First-principles data

| compound | symmetry | system | lab value | functional | remark | result |
|---|---|---|---|---|---|---|
| CdHg$_2$S$_3$ (cadmium mercury sulfide) | Cc, #9 | P$_{S}$ (site 3 of 3), 1 of 18 replaced | - | WC | doubtful: it includes the strain energy of another functional's geometry | ΔE$_{sub}$ 1.64 eV |
| Ba-Ca-Au compound BaCaAu$_2$ | Fm-3m, #225 | (110) face, 8.0 Å slab | - | r2SCAN | doubtful | density of states within about 0.2 eV of the Fermi energy 0.744 states/eV per atom |
| Fe$_2$SiGe | P2$_1$, #4 | - | FeSi0.5Ge0.5 (alloy, P213): saturation moment per atom 0.1 μB (polycrystal, spontaneous moment) | N12 | - | net magnetic moment μ 0.42 Bohr magnetons per atom |
| Mg$_3$La$_4$Ge (magnesium lanthanum germanide) | P4/mmm, #123 | (110) face, 11.1 Å slab | - | HSE12s | - | electron work function 3.18 eV |
| (100)-oriented SrFe$_2$NAs surface | Cmcm, #63 | 7.7 Å slab | - | HSE12s | - | net magnetic moment μ 1.36 Bohr magnetons per atom |
| WTiSn$_2$S$_8$ (tungsten titanium tin sulfide) | C2/m, #12 | V$_{Sn}^{0}$, 24 atoms per supercell | - | r2SCAN | - | density of states within about 0.4 eV of the Fermi energy 0.362 states/eV per atom |
| MgSiO$_3$ post-perovskite | - | Ir$_{Mg}$, 1 of 6 replaced | - | r2SCAN | - | total magnetic moment per cell 1 μB; maximum spin magnetic moment on a single atom 0.589 μB |
| Ti3AlO | Cmcm | (110) surface, 8.7 Å film | - | r2SCAN | - | theoretical VBM–CBM gap 0.00 eV |
| NaH$_3$Si$_2$O$_6$ | Fdd2, #43 | - | a = 15.979, b = 18.25, c = 7.169 Å (diffraction, on the paper's own axes), density 2.21 g/cm³ (grumantite) | r2SCAN | - | lattice parameter along the a axis 15.95 Å; lattice parameter b 18.21 Å; c 7.115 Å; crystal density 2.291 g/cm³; mean distance to the closest neighbouring atom 1.405 Å; average distance between Na and its 5 nearest neighbours 2.373 Å |
| (010)-oriented Pb$_2$CdS$_2$Se surface | P1, #1 | 8.4 Å slab | - | optB88-vdW | doubtful: it includes the strain energy of another functional's geometry | specific surface energy 0.47 J m⁻² |
| Mg-Hf-Ga compound Mg$_2$HfGa$_5$ | I4/mmm, #139 | (100) face, 8.0 Å slab | - | HSE06 | - | electron work function 4.14 eV |
| BaPt$_4$B$_4$ (barium platinum boride) | I4/m, #87 | (001) face, 7.0 Å slab | - | mBEEF | doubtful: it includes the strain energy of another functional's geometry | specific surface energy 1.37 J m⁻² |